According to r2SCAN, a neutral Rh-on-Zn antisite (Rh_Zn) in La6RhZn2 (P-62m) (periodic cell with 27 atoms) has an average DOS within approximately ±0.4 eV of the Fermi level of 1.147 states/eV per atom. At the LAK level, Bi2S2Se(010) surface (Immm) (11.1 Å thick layer) shows an ionization potential of 5.35 eV. According to optB88-vdW, Zr2TaNbSe4Te4 (C2/m) (remark: doubtful: it includes the strain energy of another functional's geometry) has a ΔEf of -0.93 eV per atom. At the HISS level, triclinic copper tungstate (P-1) (remark: not the ground state) shows a theoretical VBM–CBM gap of 3.91 eV. When it is measured, the band gap is 2.3 eV (triclinic, wolframite-related, 300 K, optical absorption). According to MS0, Zr replacing Ca (Zr_Ca) in scheelite calcium tungstate (Zr doping level: 25%) (remark: doubtful: the moment doesn't fit the electron count, so bands are partly filled on this k-mesh) has a total spin magnetic moment of the cell of 1.259 μB and a maximum atom-resolved spin moment of 0.708 μB. At the rev-vdW-DF2 level, Ga replacing In (Ga_In) in Mg6PtIn2 (P31m) (substitution level 1/12) shows an average DOS within approximately ±0.4 eV of the Fermi level of 0.347 states/eV per atom. According to PBEsol, Zn2SnSe4 (P-42m) has an optical absorption threshold at 10 per micron of 1.812 eV, an optical reflectance for 589 nm light of 29.88 %, a n(589 nm) of 3.248, an optical extinction coefficient at a wavelength of 589 nm of 0.693, a n(193 nm) of 1.915 and an optical extinction coefficient at a wavelength of 193 nm of 2.341. According to BLYP, Zr6RuIn2 (P-62m) has an average DOS within approximately ±0.4 eV of the Fermi level of 1.195 states/eV per atom. At the HISS level, MgScPt(001) surface (Pnma) (16.5 Å thick layer) shows a vacuum work function of 3.31 eV. According to HSE06, Se replacing Bi (Se_Bi) in CsNaTlBi (R3m) (substitution level 1/8) has a substitution energy of -1.53 eV. At the EV93 level, L12 Fe3Ge shows a theoretical VBM–CBM gap of 0.00 eV. According to PBEsol, EuGa4(100) surface (I4/mmm) (6.5 Å thick layer) has a magnetization M of 1.38 μB per atom. According to SevenNet-0 (machine-learned potential), CaY2O2 (I4/mmm) (remark: doubtful: it relaxed to a cell whose proportions differ from the given one's by over 8%) has a cell volume per atom of 24.6 Å³/atom. At the HISS+SOC level, a sheet of SnWMoS6 (Cm) (1 layer) shows an ionization potential of 6.44 eV. According to PBEsol, SnGe (P6_3/mmc) has a theoretical VBM–CBM gap of 0.00 eV. According to r2SCAN, a neutral B interstitial defect (B_i) in Ni5Si (Pmmn) (supercell of 24 atoms, under nickel-rich conditions) has an energy of formation of 0.57 eV. At the HISS+SOC level, HfPt2S6 (R-3) shows an electron band mass of 1.15 mₑ. According to HSE06, a neutral Fe vacancy in MnFe2Co3Ni6 (P2/m) (24-atom cell) (remark: doubtful: the run may have ended in a false, metastable or unconverged electronic or spin state) has an average DOS within approximately ±0.4 eV of the Fermi level of 0.287 states/eV per atom, a spin polarisation in the vicinity of the Fermi level of -25.32 % and a total spin magnetic moment of the cell of 37.18 μB. According to HSE06, the neutral In self-interstitial (In_i) in InGa6AlN8 (F-43m) (periodic cell with 32 atoms) has a theoretical widest gap in the density of states around EF of 1.563 eV and a theoretical HOMO-LUMO energy gap ΔEHL of 0.000 eV. At the HSE06 level, MoAs2 (C2/m) shows an average DOS within approximately ±0.4 eV of the Fermi level of 0.213 states/eV per atom. According to optB88-vdW, Ba5Ga2Al3Sn (P-6m2) has an average DOS within approximately ±0.4 eV of the Fermi level of 0.461 states/eV per atom. At the PBEsol level, WTaMoRu5 (Cm) shows a longitudinal wave speed cL in a polycrystal of 5.797 km s⁻¹, a transverse wave speed cT in a polycrystalline solid of 2.974 km s⁻¹ and an elastic Debye temperature θD of 407.6 K. At the PBEsol level, CaPb3Ge2O8 (C2) shows a mean nearest-neighbour (NN) distance of calcium for a coordination number of 6 of 2.409 Å and a mean nearest-neighbour (NN) distance of lead for a coordination number of 6 of 2.609 Å. At the HSE06 level, Cd3Hg2SeTe4 (Imm2) shows a theoretical VBM–CBM gap of 0.74 eV.